[PBE0@PBE] Sb2S3 (antimony trisulfide) (space group C2/m), -3% equibiaxial strain in (001): theoretical E_gap = 1.8 eV [measured: unstrained Sb2S3 (Pnma): band gap 1.7 eV (0 K)]
[PBEsol] PbSi4C5 (space group P3m1): mean atomic volume = 12 Å3/atom
[TPSS] Mo3Re7 (space group P3m1) (remark: doubtful: the average over energy may be far from the value at the Fermi level itself, and can even change the other way): DOS within ~0.2 eV of EF = 0.976 states/eV per atom
[rVV10] ZrPtS4 (space group C2/m), under uniaxial strain of -0.8% in the [001] direction: CBM effective mass = 0.39 m_e
[PBE] MnPTe3 (space group R-3): DOS within ~0.2 eV of EF = 0.799 states/eV per atom, spin polarization P close to the Fermi level = -58.59 %, largest single-site spin moment (m_max) = 2.098 μB
[HSE03] SrTiO3 (strontium titanate) (space group Imma): theoretical E_gap = 3.2 eV [measured: SrTiO3 (Pm-3m): band gap 3.2 eV (bulk)]
[PBEsol] Al4Hf3C6 (space group R-3m), +0.75% equibiaxial strain in (0001): E(ε) − E(0) = 2.044 meV atom⁻¹, mean in-plane stress σ∥ (positive = tensile) = 3.651 GPa
[LDA] MoSnTe4 (space group P3m1): DOS within ~0.2 eV of EF = 0.694 states/eV per atom
[HSEsol] YSc2N3 (space group P-3m1): theoretical E_gap = 0.9 eV
[SevenNet-l3i5 (machine-learned potential)] ordered InP0.25As0.75 (space group Cmmm): compression modulus = 61 GPa
[rev-vdW-DF2] 1T-chromium disulfide, -0.8% equibiaxial strain in (0001): strain perpendicular to the (0001) plane = 0.764 %
[SevenNet-l3i5 (machine-learned potential)] LiBrF (space group I4/mmm) (remark: doubtful: it relaxed to a cell whose proportions differ from the given one's by over 8%): mean atomic volume = 17 Å3/atom
[PBEsol] NaZn13 (space group Fm-3c): mean atomic volume = 16 Å3/atom [measured: volume 16.55 Å³/atom (diffraction)]
[MACE-MPA-0 (machine-learned potential)] Ta2V2CN3 (space group P3m1): Hill-averaged shear modulus GH = 138.4 GPa, polycrystalline Young's modulus (Hill) = 353.2 GPa, single-crystal elastic constant C11 = 532.1 GPa, single-crystal elastic constant C12 = 180.1 GPa, single-crystal elastic constant C13 = 144.0 GPa, single-crystal elastic constant C33 = 393.3 GPa
[HSE03] WSe2 (tungsten diselenide), free-standing 2D crystal: ionization potential (IP) = 5.4 eV
[r2SCAN] V2AlC MAX phase (space group P63/mmc): a-axis length = 2.886 Å, unit-cell parameter c = 13.12 Å, density = 4.945 g cm⁻³, mean nearest-neighbour distance = 2.188 Å, shortest V nearest-neighbour distance = 2.009 Å, maximum first-shell bond length around vanadium = 2.009 Å [measured: a = 2.91, c = 13.1 Å (MAX phase, single crystal), density 4.8 g/cm³ (211 MAX phase)]
[r2SCAN] AuAl5S8 (space group F-43m): harmonic mean of the directional hole effective masses = 0.938 m_e
[PBEsol+D3(BJ)] NaCdHBr2 (space group Pmmm), in the NaZnHBr2 lattice: theoretical E_gap = 1.4 eV
[Stillinger-Weber (force field)] ordered HgSe0.5Te0.5 (space group P-4m2): single-crystal elastic constant C44 = 19.79 GPa, Poisson's ratio (Hill) = 0.345, isotropic aggregate VP = 2.881 km s⁻¹, transverse acoustic velocity vT in polycrystalline form = 1.403 km s⁻¹, Debye temperature (elastic) = 149.6 K
[PW91] Ag2In (space group P63/mmc), under 10 GPa: DOS within ~0.2 eV of EF = 0.193 states/eV per atom
[r2SCAN+D3(BJ)] TaNb2VO10 (space group Pm), under uniaxial strain of +0.75% in the [100] direction: a-axis length = 6.616 Å, lattice parameter b = 3.741 Å, unit-cell parameter c = 6.722 Å, density = 5.766 g cm⁻³, mean nearest-neighbour distance = 1.817 Å, shortest Ta nearest-neighbour distance = 1.810 Å
[PBE] B2 CoAl (space group Pm-3m): single-crystal elastic constant C44 = 141.3 GPa, Poisson's ratio (Hill) = 0.246, isotropic aggregate VP = 7.280 km s⁻¹, transverse acoustic velocity vT in polycrystalline form = 4.222 km s⁻¹, Debye temperature (elastic) = 616.3 K [measured: Debye temperature 630 K (calorimetric, adiabatic low-temperature calorimetry)]
[PBE] CdSnSSe (space group P4/mmm): mean atomic volume = 24 Å3/atom
[PBEsol] Mo3Ir (space group Pmm2): E_f = 0.0 eV atom⁻¹
[PBE] InGaSnO5 (space group P2/m): a-axis length = 11.06 Å, lattice parameter b = 3.259 Å, unit-cell parameter c = 12.03 Å, density = 5.947 g cm⁻³, mean nearest-neighbour distance = 1.977 Å, lattice angle β of the conventional cell = 99.27 deg
[PBEsol] ZnSnBi2 (space group R3m), applied [11-20]–[0001] shear of +1.5%: mean nearest-neighbour distance = 2.772 Å, shortest Zn nearest-neighbour distance = 2.676 Å, maximum first-shell bond length around zinc = 2.830 Å
[r2SCAN+D3(BJ)] WHfSe2Te2 (space group P-6m2), under uniaxial strain of -2% in the [11-20] direction: DOS within ~0.2 eV of EF = 0.276 states/eV per atom, E(ε) − E(0) = 1.786 meV atom⁻¹, uniaxial tensile stress (negative in compression) = -0.575 GPa
[PET-OMAD-S (machine-learned potential)] NbWO4 (space group Cmmm), under uniaxial strain of -0.8% in the [010] direction: mean atomic volume = 11 Å3/atom
[PET-OMat-S (machine-learned potential)] NiAs-type molybdenum mononitride, under uniaxial strain of +3% in the [11-20] direction: E(ε) − E(0) = 10.48 meV atom⁻¹, uniaxial tensile stress (negative in compression) = 10.66 GPa
[rVV10] ordered TlCl0.5I0.5 (space group Amm2): a-axis length = 5.040 Å, lattice parameter b = 4.540 Å, unit-cell parameter c = 12.52 Å, density = 6.622 g cm⁻³, mean nearest-neighbour distance = 3.162 Å
[vdW-DF] Ti3NbCo8 (space group R3m): DOS within ~0.4 eV of EF = 1.423 states/eV per atom
[PBE] AgBiNb2O6 (space group Pmm2) (remark: doubtful: it relaxed to a cell whose proportions differ from the given one's by over 8%): mean atomic volume = 14 Å3/atom